Formula  Symmetry  Functional  Remark  Result  experiment
VPt4  I4/m  r2SCAN meta-GGA  -  magnetic moment per atom 0.00 μB per atom  -
tetragonal UNi₂Ge₂  I4/mmm  r2SCAN meta-GGA  -  cell volume per atom 16.1 Å³/atom  volume 15.96 Å³/atom (diffraction)
defect chalcopyrite HgIn₂Se₄  -  AFQMC on cohesion (with the RPA's size correction)  -  AFQMC atomization energy per atom 2.89 eV/atom; correlation fraction of the cohesive energy (E_coh^corr/E_coh) 48 %  -
double perovskite Ba₂MgWO₆  -  r²SCAN+U  -  density ρ 7.19 g/cm³; energy above the convex hull of competing phases -54 meV per atom  -
ceria (CeO₂)  -  HSE06 hybrid DFT  -  calculated min. direct gap 3.78 eV; density ρ 7.28 g/cm³  smallest direct gap 3.27 eV (cubic fluorite, powder, UV-vis absorption), density 7.216 g/cm³ (X-ray diffraction)
tetragonal HfNbO₄ (310)  I4₁md  r2SCAN meta-GGA  -  surface energy 1.16 J/m2  -
orthorhombic Pb₃TiO₆  Cmc2₁  r²SCAN+rVV10  -  calculated min. direct gap 1.52 eV  -
RhCu8  I4/mmm  r2SCAN meta-GGA  -  B0 175 GPa  -
cubic Ca₂FeH₆  Fm-3m  r2SCAN meta-GGA  -  density ρ 2.77 g/cm³; energy above the convex hull of competing phases -157 meV per atom; cohesive energy of the solid 3.14 eV/atom  -
monoclinic SrSeO₃  P2₁/m  r2SCAN meta-GGA  -  shear modulus 30 GPa; tensile modulus 76 GPa  -
orthorhombic BaMnSnS₄  Fdd2  r²SCAN+rVV10  -  formation energy -1.29 eV/atom  -
Bi2InSe4I  C2/m  r²SCAN+rVV10  -  shear modulus 18 GPa; tensile modulus 46 GPa  -
Ho2S3  Pnma  HSE06, without spin-orbit coupling  4f levels left out  calculated absorber band gap in the cell 1.17 eV  Ho2S3 (monoclinic, P21/m): band gap 2.58 eV
Co2MnAl  Fm-3m  r2SCAN meta-GGA  -  maximum local moment m_max 2.86 μB; spontaneous magnetization 1.06 T; modulus of the electron spin polarization P(EF) 37 %; energy by which FM order is favored over the best competing order 40 meV per magnetic atom  saturation magnetisation 0.988 T (bulk)
tetragonal NdZnAsO  P4/nmm  AMSET (on r²SCAN's bands)  -  electron mobility (μe) of the cell's absorber 134.7 cm² V⁻¹ s⁻¹; μh in the photovoltaic cell 42.1 cm² V⁻¹ s⁻¹  -
orthorhombic ordered Hf₀.₅Ti₀.₅O₂ (101)  P2₁2₁2  r2SCAN meta-GGA  -  surface energy 1.24 J/m2  -